Calculated properties

According to HSE06, a 2D sheet of Sc2Se2Te [R-3m] (2 layers) has a calculated bandgap of 1.83 eV.

According to GFN1-xTB (tight binding), Sb_{Ge} (site 6 of 9) in Ge3Si [P3m1] (1 in 27) has a calculated energy gap between occupied and unoccupied states of 0.000 eV.

At the PBEsol level, GeSi4C [Cm] shows a smallest interatomic separation of 1.902 Å.

At the LAK level, Al4As3P [P-43m] shows an electron band mass of 0.33 m_0.

According to PET-OMat-S+D3(BJ) (machine-learned potential), BiSbTe3 [P2/m] (remark: without LO-TO splitting) has an ω_max(Γ) of 153 1/cm. In experiments on BiSbTe3 (alloy, R-3m), the highest zone-centre phonon is 155.5 cm⁻¹ (Raman).

According to HSE06+D3(BJ), a 2D sheet of Sn2GeTe5Se has a calculated bandgap of 0.00 eV.

At the HSE06@PBE level, the (11-20) facet of YSeH [P-6m2] (7.6 Å film) shows an electron affinity χ of 2.88 eV.

At the r2SCAN+SOC level, the (010) surface of PtPdGeSi [Pmc21] (18.3 Å film) shows a density of states within about 0.2 eV of the Fermi energy of 0.331 states/eV per atom.